DFT results

When ordered Sn0.125Si0.875C in Cm, monoclinic is calculated with PET-OMat-S (machine-learned potential), the E_form is -0.07 eV/atom. We ran r2SCAN+D3(BJ)-ATM on theta-aluminium oxide and found that its E_form is -3.32 eV/atom. Experimentally, Al2O3 (α, R-3c) has a formation enthalpy of -3.4735 eV/atom. We ran r2SCAN on Na7LiB4O10 in P1 (remark: doubtful: it includes the strain energy of another functional's geometry) and found that its E_form is -2.26 eV/atom. When IrNi2Cu in Pmmm, orthorhombic is calculated with PBE, the E_form is 0.05 eV/atom. We ran PBEsol on ordered Sn0.125Ge0.375Si0.5C in R3m, rhombohedral and found that its E_form is 0.16 eV/atom. We ran PBE on Li2Sb2Se3S in Pm and found that its E_form is -0.62 eV/atom. When SrAgSeF in P4/nmm, tetragonal is calculated with PBE, the E_form is -2.04 eV/atom. When a sheet of InGaSeTe in R3m (1 layer) is calculated with r2SCAN (remark: doubtful: it includes the strain energy of another functional's geometry), the E_form is -0.54 eV/atom. We ran PBE on ordered Cs0.5Rb0.5I in R-3m, rhombohedral and found that its E_form is -1.66 eV/atom. When BaSrSnTiO6 in Pmm2 is calculated with SevenNet-l3i5 (machine-learned potential), the E_form is -2.65 eV/atom. When ordered W0.5Mo0.5S0.5Te1.5 in Pmc21, orthorhombic is calculated with vdW-DF-C09 (remark: doubtful: it includes the strain energy of another functional's geometry), the E_form is -0.31 eV/atom. When AgInTe2 (silver indium telluride) in I-42d, tetragonal is calculated with revTPSS (remark: doubtful: it includes the strain energy of another functional's geometry), the E_form is -0.18 eV/atom. When AgInTe2 (I-42d) is measured, the formation enthalpy is -123 kJ/mol, or -0.3187 eV/atom. We ran revPBE+D3(BJ) on a 2D slab of ordered Sn0.5Ge0.5Se2 in P2/m, monoclinic (1 layer) (remark: doubtful: it includes the strain energy of another functional's geometry) and found that its E_form is -0.10 eV/atom. We ran PET-OMat-S (machine-learned potential) on AlB2-type scandium diboride in P6/mmm, hexagonal and found that its E_form is -0.83 eV/atom. In the lab, it shows a formation enthalpy of -63.3 kcal/mol (298 K). We ran PBEsol on La2YScO6 in Pm (remark: doubtful: it includes the strain energy of another functional's geometry) and found that its E_form is -3.49 eV/atom. We ran SevenNet-0 (machine-learned potential) on ordered Mg0.5Zn0.5GeO3 in Cm, monoclinic and found that its E_form is -1.88 eV/atom. When Pt6GeGaSi in P-6, hexagonal is calculated with PET-MAD-S 1.6 (machine-learned potential), the E_form is -0.53 eV/atom. We ran PBE on NaLiCO3 (lithium sodium carbonate) in C2/m, monoclinic (remark: doubtful: it includes the strain energy of another functional's geometry) and found that its E_form is -1.71 eV/atom. When ordered NiSe0.5Te0.5 in R3m, rhombohedral is calculated with MACE-MPA-0 (machine-learned potential) (remark: doubtful: it includes the strain energy of another functional's geometry), the E_form is -0.22 eV/atom. When ordered HfSnS1.5Te2Se0.5 in Pm, monoclinic is calculated with r2SCAN+D3(BJ), the E_form is -0.81 eV/atom. When In2Ga4P3As3 in P1 is calculated with PET-OMat-S (machine-learned potential), the E_form is -0.31 eV/atom. When TiMn2B6 in R-3m is calculated with LDA (remark: doubtful: it includes the strain energy of another functional's geometry), the E_form is -0.51 eV/atom. We ran SevenNet-0+D3(BJ) (machine-learned potential) on BaPbTi2O6 in I4mm, tetragonal and found that its E_form is -2.82 eV/atom. When ordered Ba0.5Sr0.5HfO3 in Cmmm, orthorhombic is calculated with SevenNet-0+D3(BJ) (machine-learned potential), the E_form is -3.50 eV/atom. When CoTe2 in P-3m1 is calculated with MACE-MPA-0 (machine-learned potential) (remark: doubtful: it includes the strain energy of another functional's geometry), the E_form is -0.22 eV/atom. In the lab, CoTe2 (Pnnm) shows a formation enthalpy of -19.5 kcal/mol (measured at 603-723 K, corrected to 298 K with estimated heat capacity change, emf cell). When ordered Sc0.4In0.2Al0.4N in R-3m, rhombohedral is calculated with vdW-DF-C09 (remark: doubtful: it includes the strain energy of another functional's geometry), the E_form is -1.54 eV/atom. We ran PBE on LiTiO2 in P4/mmm, tetragonal and found that its E_form is -2.63 eV/atom. When KTiZrSnO6 in Cm, monoclinic is calculated with PBEsol, the E_form is -2.39 eV/atom. We ran PBEsol on ZnSe (zinc(II) selenide) and found that its E_form is -0.67 eV/atom. Measurements on ZnSe (F-43m) find a formation enthalpy of -160 kJ/mol (298 K, thermochemical tables). We ran PBEsol on ordered Ni2Si0.5Ge0.5O4 in F-43m, cubic (remark: doubtful) and found that its E_form is -1.33 eV/atom. When ordered Si3Ge0.5Sn1.5C in Cm, monoclinic is calculated with rev-vdW-DF2, the E_form is 0.38 eV/atom. We ran PBE on a 2D slab of ordered In0.5Ga0.5Se0.625S0.375 and found that its E_form is -0.56 eV/atom.